ZrSiC2 (space group R3m) (at a pressure of 20 GPa) was studied in LDA, where its theoretical lowest direct band-gap energy E_dir equals 0.905 eV.
Within PBEsol, ZrCO4 (space group I4_1/amd) is found to have an elastic stiffness c13 of 161.9 GPa, an elastic stiffness c33 of 588.0 GPa, an elastic stiffness c44 of 126.5 GPa, a ν_VRH of 0.280, a longitudinal wave velocity of the polycrystalline aggregate of 8.613 km/s and a S-wave velocity of the polycrystalline material of 4.762 km/s.
Within PBE, rock-salt NaF (space group Fm-3m) is found to have a V/N of 13 Å^3/atom. In experiments on it, the volume is 12.44 Å³/atom (303 K, diffraction).
Within PET-OMat-S (machine-learned potential), rock-salt HfN (+0.8% [110] uniaxial strain) is found to have a lowest ω_opt(Γ) (< 0 if imaginary) of 469.8 cm^-1.